compound	symmetry	system	experimental value	theory	remark	result
Be<sub>2</sub>CdZnSe<sub>4</sub>	Amm2, orthorhombic	-	-	DFT (PBEsol)	-	static dielectric constant 10
SrZn<sub>2</sub>Ga<sub>3</sub>	P6/mmm, hexagonal	-	-	DFT-LDA	-	formation energy -0.3 eV per atom
molybdenum monophosphide	P-6m2, hexagonal	under biaxial strain of +3% in the (11-20) plane	-	DFT (PBEsol)	-	lowest optical phonon at the zone centre (negative if imaginary) 373.4 cm⁻¹
white tin (elemental tin)	-	-	resistivity 11.5 μΩ cm (293 K, bulk)	DFT (PBEsol)	-	resistivity at 300 K 10 μΩ cm
Cu<sub>2</sub>HgSnS<sub>4</sub>	I-42m, tetragonal	under biaxial strain of -1.5% in the (001) plane	-	r2SCAN meta-GGA	without LO-TO splitting	highest zone-center phonon frequency 348 cm⁻¹
ScAlPAs	P-4m2, tetragonal	-	-	PET-OMAD-S (machine-learned potential)	without LO-TO splitting	highest zone-center phonon frequency 407 cm⁻¹
YNbGa	P4/nmm	-	-	r2SCAN meta-GGA	-	density of states within about 0.2 eV of the Fermi level 0.522 states/eV per atom; Drude plasma energy (mean over directions) 3.620 eV; Drude plasma energy (in the basal plane) 4.305 eV; Drude plasma energy (along c) 1.496 eV; resistivity times mean free path, ρλ (mean over directions) 20.80 10⁻¹⁶ Ω m²; resistivity times mean free path, ρλ (in the basal plane) 15.23 10⁻¹⁶ Ω m²
AgCaAlTe3	P1	-	-	SevenNet-l3i5 (machine-learned potential)	doubtful	volume 32 Å³ per atom
NbZrTa<sub>2</sub>Si<sub>2</sub>	I4mm, tetragonal	-	-	DFT (PBEsol)	-	density of states within about 0.2 eV of the Fermi level 0.384 states/eV per atom; shear modulus (Hill average) 77.75 GPa; Young's modulus (Hill average) 204.1 GPa; elastic constant C11 235.4 GPa; elastic constant C12 192.0 GPa; elastic constant C13 102.4 GPa
In<sub>5</sub>P<sub>2</sub>As<sub>3</sub>	Cm, monoclinic	-	-	HSE06 hybrid DFT	without LO-TO splitting	highest zone-center phonon frequency 324 cm⁻¹
Ca6InGaO2	Fm-3m	at 1 GPa	-	r2SCAN meta-GGA	without LO-TO splitting	highest zone-center phonon frequency 343 cm⁻¹
Zr<sub>3</sub>TiO<sub>8</sub>	P-43m, cubic	under biaxial strain of -0.8% in the (001) plane	-	DFT (PBEsol)	-	lowest optical phonon at the zone centre (negative if imaginary) 141.4 cm⁻¹; mean electronic relative permittivity 5.852; long-wavelength refractive index (mean over directions) 2.419; birefringence (extraordinary less ordinary index) -0.003
C<sub>2</sub>Cl<sub>4</sub>S<sub>2</sub>	P2<sub>1</sub>/c, monoclinic	pressurized to 1.5 GPa	-	rVV10	-	lowest optical phonon at the zone centre (negative if imaginary) 34.18 cm⁻¹
Mg2CdZn3Se6	P3m1	-	-	N12	-	volume 20 Å³ per atom
tetragonal BaPbO3	I4/mcm	-2% biaxial strain in the (100) plane	unstrained BaPbO3 (C2/m): volume 15.47 Å³/atom (diffraction)	r²SCAN+rVV10	-	volume 15 Å³ per atom
Al3InNP2As	Pm	-	-	MACE-MPA-0 (machine-learned potential)	-	formation energy -0.5 eV per atom
ZrMn<sub>3</sub>CoCu	R3m, rhombohedral	-	-	DFT (PBEsol)	-	density of states within about 0.4 eV of the Fermi level 1.255 states/eV per atom; spin polarisation near the Fermi level 3.59 %; largest spin moment on one atom 0.522 μB; energy of mixing from ZrCo4Cu and ZrMn4Cu in the F-43m structure 4.203 meV/atom
SrMgRh<sub>2</sub>N<sub>2</sub>	P4/mmm, tetragonal	-	-	DFT (PBEsol)	-	formation energy -0.3 eV per atom
Co2Ni3Ag	P4/mmm	+0.75% biaxial strain in the (001) plane	-	r2SCAN meta-GGA	-	density of states within about 0.2 eV of the Fermi level 0.812 states/eV per atom; spin polarisation near the Fermi level -67.66 %; largest spin moment on one atom 2.059 μB; energy relative to the unstrained cell 0.879 meV/atom; mean in-plane stress, positive in tension 1.563 GPa
WCo<sub>2</sub>Cu	I4/mmm, tetragonal	same cell size and shape as WRh<sub>2</sub>Cu	-	r2SCAN meta-GGA	-	mean distance to the nearest neighbour 2.653 Å; mean distance from the Co site to its 12 nearest neighbours 2.684 Å
Hf<sub>2</sub>Ti<sub>2</sub>Al<sub>3</sub>	P6/mmm, hexagonal	-	-	BLYP	-	computed band gap 0.0 eV
TaAgPtZn	I-4m2, tetragonal	-	-	PET-OMat-S (machine-learned potential)	-	lowest optical phonon at the zone centre (negative if imaginary) 94.02 cm⁻¹
Ba2Ir2Zn	Immm	-	-	DFT (PBEsol)	-	volume 24 Å³ per atom
palmierite-type Ba<sub>3</sub>Nb<sub>2</sub>O<sub>8</sub>	-	-	-	DFT (PBEsol)	-	lowest optical phonon at the zone centre (negative if imaginary) -60.18 cm⁻¹; mean electronic relative permittivity 3.888; long-wavelength refractive index (mean over directions) 1.972; birefringence (extraordinary less ordinary index) 0.035
FeCu2In4	I4/mmm	-	-	DFT (PBEsol)	not the ground state	elastic constant C13 79.29 GPa; elastic constant C33 143.1 GPa; elastic constant C44 38.39 GPa; largest spin moment on one atom 1.429 μB; Poisson's ratio (Hill average) 0.324; longitudinal speed of sound in a polycrystal 4.075 km/s
Lu2CrO6	I-42m	+4.5% shear strain between [110] and [001]	-	HSE06+BSE	doubtful	binding energy of the lowest direct exciton 1.666 eV; energy of the lowest bright exciton 3.254 eV
Y<sub>2</sub>Cu<sub>2</sub>Sn	Cmmm, orthorhombic	-	-	r2SCAN meta-GGA	-	formation energy -0.5 eV per atom
InGaAl2N4	Amm2	-	-	r2SCAN meta-GGA	-	lowest optical phonon at the zone centre (negative if imaginary) 115.5 cm⁻¹; mean lattice thermal conductivity at 300 K 81.83 W/(m K); mean lattice thermal conductivity at 300 K with a single isotope of each element 83.60 W/(m K)
Sn<sub>6</sub>SiS<sub>8</sub>	F-43m, cubic	-	-	r²SCAN+rVV10	doubtful	hole mass (harmonic mean over directions) 1.652 m_e
K<sub>2</sub>HgSiSe<sub>4</sub>	I-42m, tetragonal	ε_[001] = +2.4%, uniaxial	-	mBJ	-	computed smallest direct gap 2.564 eV
Ba<sub>3</sub>MgO	Pm-3m, cubic	-	-	DFT-LDA	-	lowest optical phonon at the zone centre (negative if imaginary) 42.44 cm⁻¹
MoRu<sub>3</sub>Ge<sub>2</sub>	P4/mmm, tetragonal	-	-	HSE12s	-	density of states within about 0.2 eV of the Fermi level 0.375 states/eV per atom; shear modulus (Hill average) 99.21 GPa; Young's modulus (Hill average) 267.0 GPa; elastic constant C11 505.4 GPa; elastic constant C12 144.3 GPa; elastic constant C13 211.1 GPa